LaTi<sub>3</sub>O<sub>6</sub> in P2<sub>1</sub>/m, monoclinic was studied in r2SCAN+U, where its maximum on-site magnetic moment equals 0.66 μ_B, its μ_0M_s equals 0.00 T and its energy gain of the FM state over the most stable alternative spin configuration equals -100 meV per magnetic atom. TiGeMoO<sub>6</sub> in P-42<sub>1</sub>m, tetragonal was studied in r2SCAN+U (remark: the magnetic order is undecided), where its maximum on-site magnetic moment equals 1.23 μ_B, its μ_0M_s equals 0.25 T, its modulus of the electron spin polarization P(E<sub>F</sub>) equals 100 % and its energy gain of the FM state over the most stable alternative spin configuration equals 0.0 meV per magnetic atom. Within r2SCAN+U+rVV10, MoBr<sub>4</sub>Cl in P-1, triclinic is found to have a maximum on-site magnetic moment of 0.97 μ_B, a μ_0M_s of 0.07 T and an energy gain of the FM state over the most stable alternative spin configuration of 1 meV per magnetic atom. MnAu<sub>6</sub>Zn in P4/mmm, tetragonal was studied in r2SCAN meta-GGA, where its maximum on-site magnetic moment equals 4.33 μ_B, its μ_0M_s equals 0.00 T, its modulus of the electron spin polarization P(E<sub>F</sub>) equals 0.00 % and its energy gain of the FM state over the most stable alternative spin configuration equals -35 meV per magnetic atom. FeCoIrPt in P4<sub>2</sub>/mmc, tetragonal was studied in r2SCAN meta-GGA, where its maximum on-site magnetic moment equals 3.33 μ_B, its μ_0M_s equals 0.00 T, its modulus of the electron spin polarization P(E<sub>F</sub>) equals 0.00 % and its energy gain of the FM state over the most stable alternative spin configuration equals -59 meV per magnetic atom. Li2Fe3Si3 in P4/nmm was studied in r2SCAN meta-GGA (remark: the magnetic order is undecided), where its maximum on-site magnetic moment equals 2.03 μ_B, its μ_0M_s equals 0.00 T, its modulus of the electron spin polarization P(E<sub>F</sub>) equals 0.00 % and its energy gain of the FM state over the most stable alternative spin configuration equals -3 meV per magnetic atom. Bi<sub>3</sub>NiO<sub>6</sub> in P-1, triclinic was studied in r2SCAN+U+rVV10 (remark: the magnetic order is undecided), where its maximum on-site magnetic moment equals 1.69 μ_B, its μ_0M_s equals 0.05 T and its energy gain of the FM state over the most stable alternative spin configuration equals -1 meV per magnetic atom. Within HSE06 hybrid DFT, BaLaCu<sub>2</sub>O<sub>4</sub> in Pmma, orthorhombic is found to have a maximum on-site magnetic moment of 0.63 μ_B and a μ_0M_s of 0.00 T. Lu<sub>2</sub>RuO<sub>6</sub> in Pc, monoclinic was studied in r2SCAN meta-GGA, where its maximum on-site magnetic moment equals 0.80 μ_B, its μ_0M_s equals 0.00 T and its energy gain of the FM state over the most stable alternative spin configuration equals -8 meV per magnetic atom. NaSrNbVO<sub>6</sub> in I4<sub>1</sub>22, tetragonal was studied in r2SCAN meta-GGA, where its maximum on-site magnetic moment equals 0.95 μ_B, its μ_0M_s equals 0.10 T, its modulus of the electron spin polarization P(E<sub>F</sub>) equals 100 % and its energy gain of the FM state over the most stable alternative spin configuration equals 5 meV per magnetic atom. Within r2SCAN+U, CuZnV<sub>2</sub>O<sub>6</sub> in P-1, triclinic is found to have a maximum on-site magnetic moment of 1.48 μ_B, a μ_0M_s of 0.00 T and an energy gain of the FM state over the most stable alternative spin configuration of -5 meV per magnetic atom. MnSnS<sub>2</sub> in Pmn2<sub>1</sub>, orthorhombic was studied in r2SCAN+rVV10, where its maximum on-site magnetic moment equals 4.13 μ_B, its μ_0M_s equals 0.00 T and its energy gain of the FM state over the most stable alternative spin configuration equals -194 meV per magnetic atom. Re<sub>4</sub>FeAlB<sub>2</sub> in P-6m2, hexagonal was studied in r2SCAN meta-GGA, where its maximum on-site magnetic moment equals 2.66 μ_B, its μ_0M_s equals 0.00 T, its modulus of the electron spin polarization P(E<sub>F</sub>) equals 0.00 % and its energy gain of the FM state over the most stable alternative spin configuration equals -213 meV per magnetic atom. Within r2SCAN meta-GGA, Fe<sub>4</sub>CoB<sub>2</sub>P in I4/mcm, tetragonal is found to have a maximum on-site magnetic moment of 2.12 μ_B, a μ_0M_s of 1.44 T, a modulus of the electron spin polarization P(E<sub>F</sub>) of 54 % and an energy gain of the FM state over the most stable alternative spin configuration of 6 meV per magnetic atom. In experiments on Fe4CoB2P (alloy, tetragonal Cr5B3 type, I4/mcm), the saturation moment per atom is 0.8387 μB (5 K, SQUID magnetometry). Within r2SCAN meta-GGA, Mg2CrAu in P21/m is found to have a maximum on-site magnetic moment of 3.19 μ_B, a μ_0M_s of 0.00 T and a modulus of the electron spin polarization P(E<sub>F</sub>) of 0.00 %. Within r2SCAN meta-GGA, CoPd<sub>2</sub>Se<sub>2</sub> in Ibam, orthorhombic is found to have a maximum on-site magnetic moment of 1.02 μ_B, a μ_0M_s of 0.00 T, a modulus of the electron spin polarization P(E<sub>F</sub>) of 0.00 % and an energy gain of the FM state over the most stable alternative spin configuration of -17 meV per magnetic atom. BaIr<sub>2</sub>O<sub>5</sub> in P4/mmm, tetragonal was studied in r2SCAN meta-GGA, where its maximum on-site magnetic moment equals 0.37 μ_B, its μ_0M_s equals 0.00 T, its modulus of the electron spin polarization P(E<sub>F</sub>) equals 0.00 % and its energy gain of the FM state over the most stable alternative spin configuration equals -6 meV per magnetic atom. Within r2SCANh, Cr<sub>2</sub>SiO<sub>4</sub> in Fddd, orthorhombic is found to have a maximum on-site magnetic moment of 2.98 μ_B, a μ_0M_s of 0.00 T and an energy gain of the FM state over the most stable alternative spin configuration of -167 meV per magnetic atom. CoMn<sub>2</sub>O<sub>5</sub> in Cc, monoclinic was studied in r2SCAN+U, where its maximum on-site magnetic moment equals 2.58 μ_B, its μ_0M_s equals 0.43 T and its energy gain of the FM state over the most stable alternative spin configuration equals -43 meV per magnetic atom. Within r2SCAN+U, SrAcFe3O7 in P21 is found to have a maximum on-site magnetic moment of 3.72 μ_B, a μ_0M_s of 0.00 T and an energy gain of the FM state over the most stable alternative spin configuration of -164 meV per magnetic atom. Li10Ni7Co3O20 in C2/m was studied in r2SCAN+U, where its maximum on-site magnetic moment equals 1.00 μ_B, its μ_0M_s equals 0.00 T and its energy gain of the FM state over the most stable alternative spin configuration equals -4 meV per magnetic atom. Within r2SCAN meta-GGA, Ta<sub>3</sub>Mn<sub>3</sub>C in I4<sub>1</sub>md, tetragonal is found to have a maximum on-site magnetic moment of 3.19 μ_B, a μ_0M_s of 0.27 T, a modulus of the electron spin polarization P(E<sub>F</sub>) of 8 % and an energy gain of the FM state over the most stable alternative spin configuration of -77 meV per magnetic atom. Within r2SCAN meta-GGA, Co<sub>2</sub>BeSi in Fm-3m, cubic is found to have a maximum on-site magnetic moment of 0.39 μ_B, a μ_0M_s of 0.00 T, a modulus of the electron spin polarization P(E<sub>F</sub>) of 0.00 % and an energy gain of the FM state over the most stable alternative spin configuration of -10 meV per magnetic atom. Within r2SCAN meta-GGA, Zr<sub>2</sub>MnB<sub>6</sub> in Pbam, orthorhombic is found to have a maximum on-site magnetic moment of 2.10 μ_B, a μ_0M_s of 0.00 T, a modulus of the electron spin polarization P(E<sub>F</sub>) of 0.00 % and an energy gain of the FM state over the most stable alternative spin configuration of -40 meV per magnetic atom.